DFT results

Formula, Symmetry, System, Functional, Remark, Result, expt.
MnB4, Pnnm, +1.5% uniaxial strain along [100], DFT (r2SCAN), -, mean density of states in a window of roughly ±0.2 eV centred on EF 0.118 states/eV per atom; degree of spin polarisation around EF -19.61 %; largest local spin magnetic moment μ_spin 0.706 Bohr magnetons; total energy per atom referenced to zero strain 2.517 meV atom⁻¹; applied uniaxial stress (σ > 0 for tension) 7.606 GPa, -
YZnPb, "P63/mmc, hexagonal", -, DFT (r2SCAN), -, a-axis lattice constant 4.528 Å; length of lattice vector c 16.29 Å; mass per unit volume 8.302 g/cm3; nearest-neighbor distance averaged over all atoms 2.852 Å; shortest Zn–neighbor distance in the first coordination shell 2.728 Å; longest Zn bond length in the first coordination shell 2.949 Å, -
La2FeIr4Ge3, "P-4m2, tetragonal", -, DFT (r2SCAN), not the ground state, bulk modulus K 160 GPa, -
In2WO6, "I-42m, tetragonal", -, DFT-LDA, without LO-TO splitting, highest Γ-point phonon frequency 1010 cm-1, -
Ba3CaHf2S8, "P-3m1, trigonal", -, DFT (r2SCAN), -, volume per atom 29.7 Å^3/atom, -
Sb2O3, "P-421c, tetragonal", -, DD-r2SCANH, -, theoretical electronic band gap 3.95 eV, "Sb2O3 (senarmontite, Fd-3m): band gap 4.2 eV"
HfSe3, "P21/m, monoclinic", under uniaxial strain of -0.75% in the [010] direction, r2SCAN+D3(BJ), -, total energy per atom referenced to zero strain 0.588 meV atom⁻¹; applied uniaxial stress (σ > 0 for tension) -1.037 GPa, -
SnSSe, "P63mc, hexagonal", -, DFT-LDA, -, volume per atom 23.2 Å^3/atom, -
CsHgN3O6, "R3, rhombohedral", "-4.5% (0001) biaxial strain, out-of-plane dimension fixed", WC, -, theoretical lowest direct band-gap energy E_dir 2.020 eV, -
CdSnTe2, "P4/mmm, tetragonal", -, DFT (r2SCAN), -, mean density of states in a window of roughly ±0.2 eV centred on EF 0.201 states/eV per atom; Fermi velocity averaged over the Fermi surface 6.582 10⁵ m/s, -
Zr3Ti3C2N4, "Pmm2, orthorhombic", under uniaxial strain of +2.4% in the [010] direction, PET-OMAD-S (machine-learned potential), -, total energy per atom referenced to zero strain 8.366 meV atom⁻¹; applied uniaxial stress (σ > 0 for tension) 9.856 GPa, -
orthorhombic In2W3O12, -, -, PET-OMAD-S (machine-learned potential), -, volume per atom 19.1 Å^3/atom, volume 18.38 Å³/atom (diffraction)
CuAuSn, "I4/mmm, tetragonal", +2% biaxial strain parallel to (001), HSE12s, -, volume per atom 18.8 Å^3/atom, -
Sn3S4Se2, -, "sheet, +1.5% biaxial strain in its plane", PBEsol+D3, -, directional harmonic mean hole mass ⟨1/mh*⟩⁻¹ 0.420 m₀, -
BiNbO4, "Cmc21, orthorhombic", -0.75% biaxial strain parallel to (001), hybrid DFT (HSE06), -, theoretical electronic band gap 3.78 eV, unstrained BiNbO4 (phase not stated): band gap 3.5 eV
PbSi3CGe3, "P3m1, trigonal", -, PET-OMAD-S (machine-learned potential), -, Hill-averaged shear modulus GH 44.85 GPa; E_VRH 112.5 GPa; stiffness matrix element C11 139.8 GPa; stiffness matrix element C12 48.61 GPa; stiffness matrix element C13 34.69 GPa; stiffness matrix element C33 170.8 GPa, -